DFT results

Crystal; Space group; Case; measured; Theory; Result
pyrite-type MgTe2; Pa-3; +3% biaxial strain in the (111) plane; unstrained MgTe2 (Pa-3): volume = 28.89 Å³/atom (diffraction); PBEsol; volume 29.6 Å^3/atom
10H-silicon carbide; No. 156; uniaxial strain ∥ [1-100]: +1.2%; -; r2SCAN; "energy difference ΔE with respect to the unstrained lattice 2.262 meV atom⁻¹; uniaxial stress (tension positive) 5.917 GPa"